Calculated properties

scandium nickel silicide (Sc2Ni2Si3) in Cmcm
functional: DFT-r2SCAN
bulk modulus: 142 GPa

Fe3Ir4 in C2/m
functional: DFT-r2SCAN
bulk modulus: 260 GPa

cesium silver fluoride (Cs3AgF6) in I4/mmm
functional: DFT-r2SCAN
bulk modulus: 29 GPa

titanium iron germanide (TiFe6Ge6) in P6/mmm
functional: DFT-r2SCAN
bulk modulus: 142 GPa

Co4Ga3Sn in R-3m
functional: DFT-r2SCAN
bulk modulus: 165 GPa

silver cobalt fluoride (AgCoF6) in P-1
functional: r²SCAN+U+rVV10
bulk modulus: 38 GPa

chalcopyrite zinc germanium diphosphide
functional: DFT-r2SCAN
bulk modulus: 84 GPa
experiment: bulk modulus 79 GPa (energy-dispersive x-ray diffraction in a diamond anvil cell)

yttrium indate in P63/mmc
functional: r²SCAN+rVV10
bulk modulus: 163 GPa

barium platinum hydride (BaPtH6) in R-3m
functional: DFT-r2SCAN
bulk modulus: 34 GPa

full-Heusler SnMnCo2
functional: DFT-r2SCAN
bulk modulus: 173 GPa

Mn3Ni9Ga4 in P4/mmm
functional: DFT-r2SCAN
bulk modulus: 174 GPa

hafnium zirconium nitride (HfZr5N4) in C2/m
functional: DFT-r2SCAN
bulk modulus: 192 GPa

PdAu3 in I4/mmm
functional: DFT-r2SCAN
bulk modulus: 161 GPa

cesium copper sulfide (CsCu4S3) in P4/mmm
functional: DFT-r2SCAN
bulk modulus: 51 GPa

lanthanum tin telluride (La2SnTe) in C2/c
functional: DFT-r2SCAN
bulk modulus: 50 GPa

YInP2O8 in I-4m2
functional: DFT-r2SCAN
bulk modulus: 152 GPa

Sr2CuH2Se4O12 in P-1
functional: r²SCAN+rVV10
bulk modulus: 44 GPa

K3O3N in I4cm
functional: DFT-r2SCAN
bulk modulus: 25 GPa

iron oxide (Fe4O5) in Cmcm
functional: DFT-r2SCAN
bulk modulus: 204 GPa
experiment: bulk modulus 185.7 GPa (high-pressure Fe4O5, X-ray diffraction under compression)

Zn4Se3S in R3m
functional: DFT-r2SCAN
bulk modulus: 68 GPa

MnLi2Si2O6 in Fdd2
functional: r²SCAN+U
bulk modulus: 75 GPa

iron zirconium fluoride (FeZrF6) in P-1
functional: r²SCAN+U
bulk modulus: 8 GPa

lead tin telluride (Pb3SnTe4) in R-3m
functional: r²SCAN+rVV10
bulk modulus: 45 GPa

Co2PS3 in P21
functional: DFT-r2SCAN
bulk modulus: 135 GPa

diarsenic pentaselenide in P21/c
functional: DFT-r2SCAN
bulk modulus: 7 GPa

Sc5PS4 in Immm
functional: DFT-r2SCAN
bulk modulus: 105 GPa

Ti2CS in P63/mmc
functional: DFT-r2SCAN
bulk modulus: 189 GPa
experiment: bulk modulus 145 GPa (sound velocities)

Cs5AgO2Te in P4/mmm
functional: DFT-r2SCAN
bulk modulus: 19 GPa

intermetallic Nb3Al2 in P4/mbm
functional: DFT-r2SCAN
bulk modulus: 166 GPa

cubic spinel cadmium orthogermanate
functional: DFT-r2SCAN
bulk modulus: 163 GPa

aluminium triiodide in C2/m
functional: DFT-r2SCAN
bulk modulus: 4 GPa

intermetallic Ti2VPt5 in Ibam
functional: DFT-r2SCAN
bulk modulus: 224 GPa